First-principles data

compound & space group & system & functional & remark & result & experiment \\
\hline
BaAu2SiSe4 & I222 & Sn substituting for Si, 1 in 4 & r²SCAN & - & lattice constant a 6.663 Å; lattice constant b 8.145 Å; lattice constant c 8.368 Å; mean distance from the doped site to its 4 nearest neighbours 2.555 Å; change in volume per atom 1.921 % & - \\
(010)-oriented Bi$_{2}$Ba$_{5}$O$_{2}$ surface & C2/m, No. 12 & film 5.5 angstroms in thickness & PBEsol+D3 & - & electron affinity 0.64 eV & - \\
hexagonal perovskite Nb$_{4}$Ba$_{5}$O$_{15}$ & - & ruthenium incorporated on the niobium sublattice (6-fold site), site fraction 1/4 & HSE06 & doubtful: it includes the strain energy of another functional's geometry & substitution energy 7.05 eV & - \\
YAuSi & Pnma & (001) surface, 3.9 Å film & SevenNet-0 (machine-learned potential) & - & surface energy 1.22 J/m2 & - \\
rutile germanium dioxide & P4$_{2}$/mnm, No. 136 & - & GGA-PBEsol & - & calculated widest gap near the Fermi level 1.566 eV; calculated gap between filled and empty levels 1.566 eV & band gap = 4.68 eV (rutile) \\
ZnBr2 & I-42d & (110) surface, 10.2 Å film & LDA & - & electron affinity 4.11 eV & - \\
AuGa$_{5}$Te$_{8}$ & C2, monoclinic & neutral vacancy on the gallium sublattice (V$_\text{Ga}$) (site 4 of 4), 56-atom cell, from the pure elements & r2SCAN+rVV10+SOC & doubtful: it includes the strain energy of another functional's geometry & formation energy 2.01 eV & - \\
α-copper(II) orthovanadate & P$\bar{1}$, No. 2 & tantalum incorporated on the vanadium sublattice, site fraction 1/4 & r2SCAN+rVV10 & doubtful: it includes the strain energy of another functional's geometry & substitution energy -0.95 eV & - \\
(110)-oriented AlCsSe$_{2}$ surface & Ama2, No. 40 & film 8.3 angstroms in thickness & HSE06 & - & surface energy 0.41 J/m2 & - \\
ordered Pt$_{3}$Si$_{0.75}$Ge$_{0.25}$ & Cm, No. 8 & - & GGA-PBEsol & - & volume 14.7 Å³/atom & - \\
zircon gadolinium vanadate & - & silicon incorporated on the oxygen sublattice, doped with 4.17% silicon & GGA-PBEsol & - & lattice constant a 7.184 Å; lattice constant c 6.484 Å; mean distance from the doped site to its nearest neighbour 1.762 Å; change in volume per atom 2.873 % & - \\
RhIr$_{3}$La$_{2}$Si$_{4}$ & P$\bar{4}$m2, No. 115 & neutral iridium-on-rhodium antisite defect, 40 atoms per supercell, pure elements as reference & GGA-PBEsol & - & formation energy 0.12 eV & - \\
SnGa$_{2}$Mg$_{3}$O$_{8}$ & Cm, No. 8 & copper incorporated on the magnesium sublattice (site 1 of 3), site fraction 1/6 & r2SCAN+D3(BJ) & - & substitution energy 5.20 eV & - \\
(100)-oriented Co$_{5}$Nb surface & Cmmm, No. 65 & film 7.1 angstroms in thickness & HSE06 & - & net magnetic moment 1.26 μB/atom & - \\
CdNa$_{2}$Br$_{2}$Cl$_{2}$ & Cmmm, No. 65 & - & GGA-PBEsol & - & mean electron effective mass 0.36 m_e & - \\
AgRh$_{2}$Se$_{4}$ & I4$_{1}$/amd, No. 141 & neutral rhodium-on-silver antisite defect, 28-site supercell & r²SCAN & - & density of states within about 0.4 eV of the Fermi level 0.479 states/eV per atom & - \\
In$_{2}$Zn$_{2}$Mg$_{2}$Sr & R$\bar{3}$m, No. 166 & - & r2SCAN+D3(BJ)+SOC & doubtful: it includes the strain energy of another functional's geometry & formation energy -0.27 eV/atom & - \\
Hf4FeZn & P4/mmm & - & SevenNet-0 (machine-learned potential) & - & elastic constant C11 141.6 GPa; elastic constant C12 144.3 GPa; elastic constant C13 107.3 GPa; elastic constant C33 121.7 GPa; elastic constant C44 -24.11 GPa & - \\
La2PdAs & Cmcm & neutral Pd-on-As antisite, 32-atom cell, from the pure elements & r²SCAN & - & formation energy 2.63 eV & - \\
Zr$_{2}$ScMgC & P4/mmm, No. 123 & manganese incorporated on the magnesium sublattice, site fraction 1/8 & LDA & doubtful: it includes the strain energy of another functional's geometry & substitution energy 1.62 eV & - \\
PtNi2Cu3Al6 & P4mm & Ag substituting for Ni (site 1 of 2), 1 in 8 & AM05 & - & density of states within about 0.4 eV of the Fermi level 0.246 states/eV per atom & - \\
Fe3C-type Pt$_{3}$Si & - & antimony incorporated on the silicon sublattice, site fraction 1/8 & PET-OMAD-S (machine-learned potential) & - & substitution energy 1.95 eV & - \\
C15 Cr$_{2}$Ta & - & magnesium incorporated on the tantalum sublattice, site fraction 1/8 & MACE-MPA-0 (machine-learned potential) & - & substitution energy 1.75 eV & - \\
Mo4S7Te & P3m1 & neutral S vacancy (site 3 of 7), 36-atom cell, from the pure elements & r2SCAN+D3(BJ) & - & formation energy 3.46 eV & - \\
wurtzite zinc oxide & P6$_{3}$mc, No. 186 & niobium incorporated on the zinc sublattice, site fraction 1/18 & r²SCAN & - & lattice constant a 3.283 Å; lattice constant c 5.192 Å; mean distance from the doped site to its 4 nearest neighbours 2.063 Å; change in volume per atom 1.964 % & - \\
Bi$_{2}$Sc$_{2}$Sr$_{2}$S & I4/mmm, No. 139 & - & r²SCAN & - & density of states within about 0.2 eV of the Fermi level 1.085 states/eV per atom & - \\
(001)-oriented NiBa$_{2}$O$_{4}$ surface & I4/mmm, No. 139 & film 19.3 angstroms in thickness & HISS & - & calculated band gap 0.00 eV & - \\
VCo6Ge6 & P6/mmm & (10-11) surface, 3.7 Å film & GGA-PBEsol & - & calculated band gap 0.00 eV & - \\
YbNi2Ge2 & I4/mmm & - & r²SCAN & - & lattice constant a 4.014 Å; lattice constant c 9.875 Å; density 9.096 g/cm³; mean distance to the nearest neighbour 2.490 Å; shortest distance between two atoms 2.334 Å & a = 4.001, c = 9.733 Å (tetragonal ThCr2Si2-type) \\
PdCo$_{2}$Sc$_{3}$ & P4/mmm, No. 123 & neutral cobalt-on-palladium antisite defect, 24 atoms per supercell, pure elements as reference & PET-OMat-S (machine-learned potential) & - & formation energy 1.26 eV & - \\
(11$\bar{2}$0)-oriented Al$_{3}$CuPd$_{2}$ surface & P$\bar{3}$m1, No. 164 & film 8.5 angstroms in thickness & r²SCAN & - & work function 4.76 eV & - \\
ordered ScSe$_{0.5}$S$_{0.5}$ & P6$_{3}$/mmc, No. 194 & neutral scandium vacancy, 32-site supercell & SOGGA & doubtful: the average over energy may be far from the value at the Fermi level itself, and can even change the other way & density of states within about 0.4 eV of the Fermi level 0.407 states/eV per atom & - \\